1. α-MoO3 in No. 62: r2SCAN+D4 average volume per atom 12.6 Å³ per atom; vs expt.: volume = 12.68 Å³/atom (diffraction)
2. K2SO4 in No. 62: rVV10 elastic stiffness coefficient c33 65.5 GPa, elastic stiffness coefficient c44 13.5 GPa, elastic stiffness coefficient c66 21.1 GPa
3. Ba2YInTe5 in No. 36: r2SCAN, corrected for spin-orbit coupling computed band gap 0.88 eV; vs expt.: band gap = 1.36 eV (powder, diffuse reflectance)
4. Heusler Co2MnSi in Fm-3m: optB86b-vdW formation energy -0.43 eV/atom; vs expt.: formation enthalpy = -169 kJ/mol (at 298 K, by direct synthesis calorimetry)
5. olivine-type BeAl2O4: DFT (PBE) average volume per atom 8.4 Å³ per atom; vs expt.: volume = 8.14 Å³/atom (diffraction)
6. RbAuCl4 in No. 15: HSE06+D3 average volume per atom 28.2 Å³ per atom; vs expt.: volume = 29.33 Å³/atom (diffraction)
7. CsTa3O6(SeO3)2 in P-3m1, on the r2SCAN structure: CAM-B3LYP computed smallest direct band-gap energy E_g,dir 7.30 eV
8. L12 FeNi3 in Pm-3m: HSEsol elastic stiffness coefficient c33 283 GPa, elastic stiffness coefficient c44 155 GPa, elastic stiffness coefficient c66 155 GPa; vs expt.: C44 = 124 GPa (298 K)
9. BIBO (BiB3O6): r2SCANh (remark: of the electrons alone, at long wavelengths) refractive index (RI) 1.79, optical birefringence 0.156; vs expt.: refractive index = 1.784 (single crystal, at 1064 nm, middle principal value, 298 K)
10. OsO4 in C2/c: HSE06 hybrid DFT formation energy -0.80 eV/atom; vs expt.: formation enthalpy = -394.1 kJ/mol, or -0.8169 eV/atom (yellow, 298 K)
11. cubic Laves phase GdIr2: DFT (PBE) average volume per atom 18.4 Å³ per atom; vs expt.: volume = 17.93 Å³/atom (diffraction)
12. rock-salt YS in No. 225: RPBE aggregate shear modulus 40.4 GPa, Young's modulus of a randomly oriented polycrystal 105 GPa, isotropic Poisson's ratio 0.300, elastic stiffness coefficient c11 209 GPa, elastic stiffness coefficient c12 27.0 GPa, elastic stiffness coefficient c13 27.0 GPa; vs expt.: shear modulus = 48.88 GPa (NaCl type, polycrystal), Young's modulus = 125.5 GPa (single crystal, isotropic average of ultrasonic single-crystal elastic constants), Poisson's ratio = 0.284 (NaCl type, polycrystal), C11 = 250 GPa, C12 = 20 GPa
13. marcasite RuP2: rVV10 average volume per atom 15.2 Å³ per atom; vs expt.: volume = 14.42 Å³/atom (diffraction)
14. pyrite FeS2: vdW-DF-cx bulk modulus B_0 175 GPa; vs expt.: bulk modulus = 143.7 GPa (pyrite, single crystal, 298 K, derived from single-crystal elastic constants)
15. chalcopyrite ZnGeP2 in No. 122: HSEsol static dielectric constant 11.3; vs expt.: static permittivity = 11.48 (chalcopyrite)
16. K2CrO4 in Pnma: DFT-LDA formation energy -2.26 eV/atom; vs expt.: formation enthalpy = -1403.7 kJ/mol (298 K)